compound & space group & case & observed & functional & remark & result \\
\hline
Mn$_{2}$Al$_{5}$ & P6$_{3}$/mmc & - & - & r2SCAN meta-GGA & - & lowest antisite pair formation energy 1.31 eV \\
Sc3Ag4Al4 & Immm & (100) surface & - & r2SCAN meta-GGA & - & WF 3.55 eV \\
BaTi$_{4}$O$_{9}$ & Pmmn & (001) surface plane & - & band alignment in G0W0 (on r²SCAN's bands) & - & G0W0 ionization potential of the most stable surface 8.43 eV; depth of the G0W0 conduction band minimum below the vacuum level at the most stable surface 3.74 eV \\
CuInSeS & I2$_{1}$2$_{1}$2$_{1}$ & - & - & r²SCAN+rVV10 & - & magnetic moment 0.00 μB/atom \\
AlSnO(BO$_{3}$) & Pnma & - & - & a search for surface states (r²SCAN) & may differ on a face or cut of like energy & computed extension of empty surface states into the gap from the conduction band edge 0.00 eV; computed intrusion of filled surface bands into the bulk gap 0.00 eV; computed combined extension of occupied and unoccupied surface states into the gap 0.00 eV \\
KV$_{3}$O$_{7}$ & C2/m & - & - & HSE06 hybrid DFT & - & computed energy gap 1.86 eV \\
Tl$_{2}$Cu$_{2}$SnS$_{4}$ & Ibam & - & - & r²SCAN+rVV10 & - & shear modulus of elasticity 15 GPa; Young's modulus E 40 GPa \\
Mo2TcSe3 & P21/m & neutral Se vacancy, Se-rich & - & r2SCAN meta-GGA & - & E$_{form}$ 2.75 eV \\
Hf5ZnSb3 & P63/mcm & (11-20) surface & - & r2SCAN meta-GGA & - & WF 3.76 eV \\
HfNb$_{2}$C$_{3}$ & Immm & slab: large & - & r2SCAN meta-GGA & - & H adsorption energy (r2SCAN) 0.189 eV \\
GdBrF$_{2}$ & R-3m & - & - & r²SCAN+U ΔSCF, scaled to measurement & - & est. first 4f-to-5d transition energy of Ce(III) in absorption 4.77 eV \\
Mg5SeS4 & I4/mmm & - & - & r²SCAN+rVV10 & - & shear modulus of elasticity 56 GPa; Young's modulus E 136 GPa \\
Sr$_{2}$InRuO$_{6}$ & P2$_{1}$/c & He interstitial & - & r2SCAN meta-GGA & - & E$_{bind}$ (single He interstitial) -1.48 eV; effective volume of one added helium atom 3.9 Å^3; change in total magnetization of the cell upon insertion of one He atom 0.00 μB \\
LiFeSi$_{3}$O$_{8}$ & P-1 & - & - & r²SCAN+U & - & formation energy -2.74 eV atom⁻¹ \\
Hf$_{3}$Te$_{2}$ & P-3m1 & - & - & r²SCAN+rVV10 & - & computed energy gap 0.00 eV \\
La$_{4}$MgMo$_{2}$O$_{12}$ & R-3 & - & - & r²SCAN+U & - & volumetric mass density 6.68 g/cm^3; decomposition energy (negative if stable) 25 meV/atom \\
NaAsS$_{2}$ & R-3 & - & NaAsS2 (P21/c): volume = 23.13 Å³/atom (diffraction) & r²SCAN+rVV10 & - & cell volume per atom 23.7 Å³ per atom \\
Sc$_{4}$CoZn$_{3}$ & P4/mmm & - & - & revTPSS & the magnetic order is undecided & site magnetic moment (max.) 0.93 μB; μ_0M_s 0.03 T; absolute DOS spin polarization at E$_{F}$ 5 %; lowest energy among non-FM spin configurations, referenced to FM -1 meV per magnetic atom \\
TiS3 & P21/m & neutral S vacancy, S-rich & - & HSE06+D3 & - & E$_{form}$ 0.55 eV \\
Pb$_{2}$Bi$_{2}$NiTi$_{3}$O$_{12}$ & P1 & - & - & r²SCAN+U+rVV10 & - & volumetric mass density 8.12 g/cm^3; decomposition energy (negative if stable) 22 meV/atom \\
Ca$_{2}$SeS & I-42d & - & - & r²SCAN+rVV10 & - & B$_{0}$ 39 GPa \\
LaGaOSe2 & Pca21 & - & - & r2SCAN meta-GGA & - & formation energy -2.06 eV atom⁻¹ \\
ZrGa2-type TiAl$_{2}$ & - & - & - & r2SCAN meta-GGA & - & formation energy -0.47 eV atom⁻¹ \\
Na32Mn7SnO32 & P1 & - & - & r²SCAN+U & - & shear modulus of elasticity 28 GPa; Young's modulus E 72 GPa \\
FeHf$_{14}$ZrO$_{32}$ & P1 & - & - & r2SCAN meta-GGA & the magnetic order is undecided & magnetic moment 0.08 μB/atom \\
AcMg2Si2 & P4/mmm & - & - & r2SCAN meta-GGA & - & formation energy -0.48 eV atom⁻¹ \\
Sr$_{5}$La$_{6}$Nb$_{4}$O$_{24}$ & C2/c & (22-1) surface plane & - & r2SCAN meta-GGA & - & surface energy 1.04 J m-2 \\
Ti2Fe3Ir & P63/mmc & - & - & r2SCAN meta-GGA & - & shear modulus of elasticity 76 GPa; Young's modulus E 196 GPa \\
Zr2CuSi2 & C2/m & - & - & r²SCAN+rVV10 & - & cell volume per atom 16.2 Å³ per atom \\
Cd$_{5}$TeSe$_{4}$ & P3m1 & - & - & r²SCAN+rVV10 & - & hydrogenic donor binding energy 13.5 meV; effective donor Bohr radius a$_{D}$ 53.6 Å; effective static dielectric constant seen by a point charge 9.9 \\
K$_{2}$HgGeTe$_{4}$ & I-42m & - & - & QSGW with the vertex & - & bandgap E$_{g}$ (QSGW + vertex) 1.47 eV; minimum direct band gap from QSGW with vertex corrections 1.59 eV \\
In$_{4}$SnSe$_{4}$ & Pa-3 & Na interstitial & - & a hydrogen-like model (on r²SCAN's band mass) & a hydrogen-like estimate & defect donor level below the conduction band edge 0.01 eV; depth of the defect's deepest level from the nearer band edge 0.01 eV \\